WMo2Se2Te4 [P3m1, #156], (0001)-plane biaxial strain: +2%, cell clamped out of plane | SCAN+rVV10 | calculated E_gap 0.42 eV
Zr2PtNiGe2 [R3m] | GW (G0W0 from r2SCAN) | calculated E_gap 1.29 eV
half-Heusler lithium zinc phosphide, -2% (111) biaxial strain | PBEsol | calculated E_gap 1.02 eV; vs measured: unstrained LiZnP (F-43m): band gap 2.04 eV (optical measurement at room temperature)
r-BN [R3m], +3% uniaxial strain along [11-20], other dimensions held | GFN1-xTB (tight binding) | calculated E_gap 3.91 eV; vs measured: unstrained BN (3-layer polytype, R3m): optical gap 5.95 eV (8 K, micro-photoluminescence)